MnTcO4 (#13) by r2SCAN => mean atomic volume 9.9 Å³ per atom
KMnBi (#129) by r2SCAN => net spin moment 0.00 Bohr magnetons per atom
Ca2Zn2HfN4 (#166) by r2SCAN => net spin moment 0.00 Bohr magnetons per atom
Ca5Ni9Si4 (R-3m) by r2SCAN => mean atomic volume 14.9 Å³ per atom
LiMgFeH7 (C2221) by r2SCAN => heat of formation -0.22 eV per atom
Mn2FeF6 (#12) by r2SCAN+U => net spin moment 0.67 Bohr magnetons per atom
Au2Ti4N3 (#164) by r2SCAN => mean atomic volume 12.1 Å³ per atom
Na4Ni2O5 (#5) by r2SCAN => heat of formation -1.26 eV per atom
K3Na2Se4I (#166) by HSE06 under pressure (with r2SCAN+rVV10's cells and pressures) => dE_g/d(ln V) (HSE06) -0.06 eV, HSE06 minimum direct gap deformation potential dE_g^dir/d ln V -0.06 eV
Li3CrH4O (#8) by r2SCAN => mean atomic volume 8.6 Å³ per atom
Ni2ZrSn (Fm-3m) by PBE => mean atomic volume 15.7 Å³ per atom; vs experimental value: volume = 15.38 Å³/atom (diffraction)
URuGa (#189), NSP calculation by r2SCAN => D_calc 12.62 g/cm3, energy of cohesion 5.19 eV per atom, Fermi-level density of states 1.235 per eV per atom
LiCaN (#62) by r2SCAN => mean atomic volume 14.1 Å³ per atom
Tl2Cd2ICl5 (#44) by r2SCAN+rVV10 => D_calc 5.44 g/cm3, signed distance to the hull of all other phases (positive above) 51 meV atom⁻¹, energy of cohesion 2.76 eV per atom
A15 Mo3Re by r2SCAN => heat of formation 0.00 eV per atom
XeO2F2 (Fmm2) by r2SCAN+D4 => net spin moment 0.00 Bohr magnetons per atom
AgCl3 (P-421m) by PBE => net spin moment 0.00 Bohr magnetons per atom
spinel LiCoNbO4, ion: Li, by: vacancy, directions: 1 by a learned potential (on structures that it relaxed and DFT didn't) => Li vacancy migration barrier along the lowest-energy path (machine-learning potential) 0.41 eV
Cs2SrMgBi2 (Pccm) by PBE => calculated minimum direct band gap 0.71 eV
Sr4Ni2V2O11 (#166) by r2SCAN+U => maximum on-site magnetic moment 1.59 Bohr magnetons, μ_0M_s 0.00 T, magnetic energy difference ΔE = E_other − E_FM (lowest-energy other order) -131 meV per magnetic atom
CsLaCu2Se4 (Pc) by r2SCAN+rVV10 => D_calc 5.88 g/cm3, energy of cohesion 4.09 eV per atom
MgBe3SiC3 (#11), compare: mixture by PBE => DFT-PBE atomic volume 8.58 Å³ per atom, energy of formation calculated with the PBE functional -0.111 eV per atom
KTi4O8 (I4/m) by PBE => maximum on-site magnetic moment 0.18 Bohr magnetons, μ_0M_s 0.07 T, abs(P(E_F)) 92 %, magnetic energy difference ΔE = E_other − E_FM (lowest-energy other order) 8 meV per magnetic atom
Rb3As7 (#2) by r2SCAN+rVV10 => net spin moment 0.00 Bohr magnetons per atom